At the DFT-PBEsol level, the (0 1 0) facet of barium disulfide (C2/c, #15) (7.0 Å thick) shows a VBM depth below vacuum of 3.40 eV.

At the DFT (r2SCAN) level, the (11-20) surface of CaAl2Si2-type BaMg2As2 (P-3m1) (8.9 Å film) shows a VBM depth below vacuum of 4.18 eV.

At the DFT (LDA) level, the (1 1 0) facet of zirconium titanate (I41md, #109) (9.4 Å thick) shows a VBM depth below vacuum of 7.69 eV.

At the DFT (LDA) level, the (0 1 0) facet of Ca5As4P4 (C2/m, #12) (12.1 Å thick) shows a VBM depth below vacuum of 3.88 eV.

According to rVV10, an atomically thin sheet of InGeS3 (C2/m, #12) (1 layer thick) has a VBM depth below vacuum of 6.10 eV.

According to r2SCAN+D3(BJ), the (0 1 0) facet of AlGa3N4 (Cm, #8) (7.9 Å thick) has a VBM depth below vacuum of 5.94 eV.

At the hybrid DFT (HSE06) level, the (1 1 0) facet of AuScBaS3 (Cmcm, #63) (3.8 Å thick) shows a VBM depth below vacuum of 5.50 eV.

According to hybrid DFT (HSE06), the (1 0 0) facet of Ba2CdAsBi (Cmc21, #36) (7.1 Å thick) has a VBM depth below vacuum of 3.67 eV.

According to DFT-PBEsol, the (110) surface of BaYAgSe3 (Cmcm) (8.1 Å film) has a VBM depth below vacuum of 4.71 eV.

At the hybrid DFT (HSE06) level, the (100) surface of KAgSe (P4/nmm) (17.8 Å film) shows a VBM depth below vacuum of 4.10 eV.

According to HISS, the (110) surface of NiTeO4 (Imma) (4.3 Å film) (remark: not the ground state) has a VBM depth below vacuum of 8.16 eV.

According to DFT (r2SCAN), an atomically thin sheet of Sn2Ti2ZrSe10 (C2/m, #12) (1 layer thick) has a VBM depth below vacuum of 5.87 eV.

Experiment gives InP (F-43m) an ionisation energy of 5.85 eV. According to hybrid DFT (HSE06), the (0 0 1) facet of indium phosphide (P42/mnm, #136) (6.2 Å thick) has a VBM depth below vacuum of 5.48 eV.

At the DFT (LDA) level, the (1 1 0) facet of ZnHgSe2 (I-42d, #122) (4.2 Å thick) shows a VBM depth below vacuum of 5.85 eV.

At the hybrid DFT (HSE06) level, the (1 0 0) facet of Ti2CaSrO6 (I-42m, #121) (5.4 Å thick) shows a VBM depth below vacuum of 6.56 eV.

At the DFT-PBEsol level, the (110) surface of HfNiGe (F-43m) (12.3 Å film) shows a VBM depth below vacuum of 4.12 eV.

According to DFT (r2SCAN), the (1 0 0) facet of Hg3BeTe4 (I-42m, #121) (12.6 Å thick) (remark: doubtful: the cells may differ in a second way, such as a distortion that only some of them made, so their differences needn't come from the stated change) has a VBM depth below vacuum of 5.25 eV.

According to r2SCAN+rVV10+SOC, the (1 1 1) facet of vacancy-ordered double perovskite cesium hafnium bromide (12.4 Å thick) has a VBM depth below vacuum of 6.44 eV.

According to DFT-PBEsol, the (0 1 0) facet of InLiK2As2 (Cmce, #64) (7.8 Å thick) has a VBM depth below vacuum of 2.01 eV.

According to r2SCAN+D3(BJ), an atomically thin sheet of SiSSe (P21/c, #14) (2-layer) has a VBM depth below vacuum of 6.44 eV.

According to hybrid DFT (HSE06), the (010) surface of Na2PtS2 (Immm) (9.9 Å film) has a VBM depth below vacuum of 5.36 eV.

According to hybrid DFT (HSE06), the (0 0 1) facet of α-lead chloride (19.9 Å thick) has a VBM depth below vacuum of 7.77 eV.

According to optB88-vdW, an atomically thin sheet of nickel disulfide (P21/c, #14) (2-layer) has a VBM depth below vacuum of 5.19 eV.

According to DFT-PBEsol, the (0 1 0) facet of AlIn3N2As2 (Cm, #8) (9.1 Å thick) has a VBM depth below vacuum of 4.62 eV.

According to DFT (r2SCAN), the (11-20) facet of LiCsTeCl6 (P312, #149) (9.9 Å thick) has a VBM depth below vacuum of 6.50 eV.

At the HSEsol level, the (1 0 0) facet of Ag2GeSTe2 (Cmc21, #36) (6.5 Å thick) shows a VBM depth below vacuum of 5.71 eV.

Measurements on CeO2 (Fm-3m) find an ionisation energy of 7.7 eV (film, (111) face, photoelectron spectroscopy). At the hybrid DFT (HSE06) level, the (1 1 1) facet of fluorite ceria (6.2 Å thick) shows a VBM depth below vacuum of 7.14 eV.

At the sX-LDA level, the (1 0 0) facet of HgCd2S2Te (I-4m2, #119) (6.5 Å thick) shows a VBM depth below vacuum of 5.73 eV.

At the hybrid DFT (HSE06) level, the (010) surface of Ba2GeNAs (P21/m) (4.2 Å film) shows a VBM depth below vacuum of 3.25 eV.

According to DFT (r2SCAN), the (1 0 0) facet of AuCuRb2Cl2Br4 (I4/mmm, #139) (14.8 Å thick) has a VBM depth below vacuum of 6.12 eV.

According to EV93, the (1 0 0) facet of iron(II) selenate (Pmn21, #31) (11.9 Å thick) (remark: not the ground state) has a VBM depth below vacuum of 5.08 eV.

According to hybrid DFT (HSE06), the (11-20) facet of Cu2ThP2 (P-3m1, #164) (5.9 Å thick) has a VBM depth below vacuum of 4.02 eV.